C8H7CdFO6 (P-1): theory against experiment

### Volume
| source | value | notes |
|---|---|---|
| r2SCAN+rVV10 | 9.83 Å³/atom | calculated |
| lab | 10.26 Å³/atom | 294 K, diffraction |